DFT results

Er2Fe14Co3 (P63/mmc) by r²SCAN -> density 8.42 g/cm3, signed distance to the hull of all other phases (positive above) 36 meV atom⁻¹, density of states at the Fermi level 0.54 per eV per atom
BaHfSnTe5 (C2/m) by r²SCAN -> magnetic moment per atom 0.00 μB per atom
Ni6AlSi (P4/mmm) by r²SCAN -> volume 10.7 Å^3/atom
NbSnBaN3 (P2_12_12_1, orthorhombic) by r²SCAN -> density 5.66 g/cm3, signed distance to the hull of all other phases (positive above) 26 meV atom⁻¹, E_coh 5.21 eV/atom
Ba3CS (P4/nmm, tetragonal) by r²SCAN (remark: the magnetic order is undecided) -> maximum local magnetic moment 0.14 μ_B, net magnetization 0.00 T, abs(P(EF)) 2 %
CoCrErSi2 (Cmme, orthorhombic) by r²SCAN (remark: 4f moments left out; the magnetic order is undecided) -> maximum local magnetic moment 2.75 μ_B, net magnetization 0.05 T, abs(P(EF)) 24 %, min(E_non-FM) − EFM -82 meV per magnetic atom
ZnSnSb2 (zinc tin antimonide) (R3m, rhombohedral), temperature: 300, doping: 20 by a constant relaxation time in r2SCAN with spin-orbit coupling -> Seebeck coefficient at 300 K and an electron concentration of 10²⁰ cm⁻³ in the constant relaxation time approximation -18 μV K⁻¹, Seebeck coefficient at 300 K and a hole concentration of 10²⁰ cm⁻³ in the constant relaxation time approximation -9 μV K⁻¹
B2O2S (I4_1/amd, tetragonal) by r2SCAN+rVV10 -> magnetic moment per atom 0.00 μB per atom
Sc3Si4Bi3 (P2_1/m, monoclinic) by r2SCAN+rVV10 -> volume 22.8 Å^3/atom
Ti13PbN13 (001) (P4/nmm, tetragonal) by r²SCAN -> E_surf 0.35 J m-2
ZrAl2S5 (P-3m1, trigonal) by r2SCAN+rVV10 -> E_f -1.36 eV/atom
BeMn3B16 (P2/m, monoclinic) by r²SCAN -> E_f -0.10 eV/atom
GaRu3FeMoTiGe (P4/nmm, tetragonal) by r²SCAN (remark: the magnetic order is undecided) -> maximum local magnetic moment 1.19 μ_B, net magnetization 0.00 T, abs(P(EF)) 0.00 %, min(E_non-FM) − EFM -1 meV per magnetic atom
MoNbKO6 (31-1) (Cc, monoclinic) by r2SCAN+rVV10 (remark: may be polar) -> E_surf 0.84 J m-2
MoFeBi2O7 (Cc, monoclinic) by HSE06 -> computed energy band gap 1.41 eV
Co4FeMn5 (P4/mmm, tetragonal) by r²SCAN -> volume 11.9 Å^3/atom
AlO4N (P-1, triclinic) by r2SCAN+rVV10 -> density 2.75 g/cm3, signed distance to the hull of all other phases (positive above) 73 meV atom⁻¹, E_coh 4.78 eV/atom
In2Ca2O5 (Pnma, orthorhombic) by r²SCAN -> magnetic moment per atom 0.00 μB per atom
Ni2HfYSi2 (P-6m2, hexagonal) by r²SCAN -> magnetic moment per atom 0.00 μB per atom
CoSc2VN4 (P-1) by HSE06 (remark: the magnetic order is undecided) -> maximum local magnetic moment 2.17 μ_B, net magnetization 0.00 T, min(E_non-FM) − EFM -7 meV per magnetic atom
Pd2HfTaSe6 (C2/m) by r2SCAN+rVV10 -> density 7.62 g/cm3, signed distance to the hull of all other phases (positive above) 77 meV atom⁻¹, E_coh 4.86 eV/atom, density of states at the Fermi level 0.39 per eV per atom
AlGaMnTe3Se (Pmn2_1, orthorhombic) by r2SCAN+rVV10 -> magnetic moment per atom 0.00 μB per atom
B (boron) (Pnnm, orthorhombic) by HSE06 -> computed smallest direct gap 2.39 eV [experimental value: band gap = 2.1 eV (near-infrared and optical absorption edge)]
Pt2CaSi (Cmcm, orthorhombic) by r²SCAN -> E_f -0.96 eV/atom